Simulation summary

TiHg (P4/mmm, No. 123) by GGA-PBEsol → magnetic moment 0.2 μB/atom
Cu3Au-type MnNi3, ε_biax = +1.6% in the (001) plane, all other strains zero by TM → magnetic moment 1.3 μB/atom [measured: unstrained MnNi3 (Cu3Au(L1_2) type, ordered, Pm-3m): saturation moment per atom 1.1 μB (extrapolated to 0 K, highest reported value)]
Zn2Co2N (P4/mmm, No. 123) by PBEsol+SOC → magnetic moment 0.3 μB/atom
Sc4LiCu (Cmmm) by LDA (remark: doubtful: a missing or small moment may come from starting with too little spin, or none) → magnetic moment 0.0 μB/atom
AcCuTeO6 (P312, No. 149) by PBEsol0 → magnetic moment 0.2 μB/atom
Ti3Pt2Au (P4/mmm, No. 123), keeping the Sc3Pt2Au lattice by r²SCAN → magnetic moment 0.5 μB/atom
MnS (Cmc21) by MN15-L → magnetic moment 0.0 μB/atom
Tl2MoCl6 (Fm-3m) by r²SCAN → magnetic moment 0.2 μB/atom
CaCoOS (Cmc21, No. 36), +3% shear, axes [010] and [100] by r²SCAN+rVV10 → magnetic moment 0.0 μB/atom
FeCo2AlC (P4/mmm), +2% biaxial strain in the (100) plane by GGA-PBEsol → magnetic moment 0.2 μB/atom
La2CoNiO6 (R-3, No. 148), +2.4% shear, axes [11-20] and [1-100] by GGA-PBEsol → magnetic moment 0.2 μB/atom
BaSrLaRuO6 (R3, No. 146), under uniaxial strain of +1.5% in the [11-20] direction by rev-vdW-DF2 (remark: not the ground state) → magnetic moment 0.3 μB/atom
Mn3ZnS2Te2 (Pm, No. 6) by r²SCAN → magnetic moment 0.0 μB/atom
Eu4Sb2O (I4/mmm, No. 139) by GGA-PBEsol → magnetic moment 4.0 μB/atom
Ni3Rh (Pm-3m, No. 221) by LDA → magnetic moment 0.5 μB/atom
CoAg2SnTe4 (I-42m, No. 121) by r²SCAN (remark: not the ground state) → magnetic moment 0.4 μB/atom
Sr2RuInO6 (Fm-3m, No. 225) by r²SCAN (remark: not the ground state) → magnetic moment 0.3 μB/atom
Ra2ErMoO6 (Fm-3m) by LDA (VWN) → magnetic moment 0.2 μB/atom
CoNiCuIn (Pmmm, No. 47) by vdW-DF2 → magnetic moment 0.3 μB/atom
CoCu (Amm2, No. 38) by OFR2 → magnetic moment 0.8 μB/atom
EuMnCoP2 (I-4m2, No. 119) by LDA+U → magnetic moment 1.4 μB/atom
CrMoPd8 (P4/m) by r²SCAN+rVV10 (remark: not the ground state) → magnetic moment 0.3 μB/atom
inverse Heusler Mn2RuSn (F-43m) by GGA-PBEsol → magnetic moment 1.5 μB/atom
Cd2HgMnS4 (R3m, No. 160) by HSE06 (remark: not the ground state) → magnetic moment 0.6 μB/atom
Mg3Mn2HgSe6 (P3m1, No. 156), keeping the Mg3Mn2HgS6 lattice by mTASK → magnetic moment 0.8 μB/atom
Mn2Ga2Ge (P-3m1, No. 164) by LDA → magnetic moment 0.8 μB/atom
Co4N (Pm-3m), +2.4% biaxial strain in the (001) plane by HSEsol (remark: doubtful: the cells may be in different spin or electronic states, so their differences needn't come from the stated change) → magnetic moment 1.4 μB/atom
Ag2CoAl3 (P4/mmm, No. 123) by LDA → magnetic moment 0.1 μB/atom
VIr2Ga (Fm-3m) by LDA → magnetic moment 0.4 μB/atom
Fe7Ga (Fm-3m, No. 225) by HSE06 → magnetic moment 2.6 μB/atom
L10 CoPt by HSE06 → magnetic moment 1.3 μB/atom [measured: net moment 1.2 μB/atom]
Mn2CoGa (F-43m), +2.4% biaxial strain in the (001) plane by rSCAN → magnetic moment 2.0 μB/atom [measured: unstrained Mn2CoGa (F-43m): saturation moment per atom 0.5125 μB (polycrystal, 5 K, SQUID VSM magnetisation)]